DFT results

At the DFT (PBE) level, AlV3O6 (R3, rhombohedral) (-1.2% uniaxial strain along [0001]) shows a volume of 9.8 Å3/atom.
At the PET-OMAD-S+D3(BJ) (machine-learned potential) level, BiSeI (Pnma, orthorhombic) (-0.8% uniaxial strain along [010]) shows a volume of 29.0 Å3/atom. Experiment gives unstrained BiSeI (Pnma) a volume of 32.34 Å³/atom (293 K, diffraction).
According to DFT (PBE), FeMnCoNi (Pmmm, orthorhombic) has a volume of 11.9 Å3/atom.
According to SCAN, FeCoF4 (Cmmm, orthorhombic) has a maximum site-projected spin moment of 3.692 μ_B.
According to DFT (PBE), ordered RbGeCl1.5Br1.5 (P-4m2, tetragonal) has a calculated E_gap of 0.42 eV.
According to MS2, VSnS3Se (P3m1, trigonal) (-3.6% uniaxial strain along [1-100]) has a density of states within about 0.2 eV of the Fermi energy of 0.222 states/eV per atom, a spin polarization near the Fermi level of 55.32 % and a maximum site-projected spin moment of 1.291 μ_B.
At the r²SCAN+rVV10 level, ZrSnO4 (Cmmm, orthorhombic) shows a lowest zone-center optical phonon frequency (negative if imaginary) of 116.6 cm-1.
According to BLYP, GeBi3SbTe7 (P3m1) has a calculated minimum direct band gap of 0.409 eV.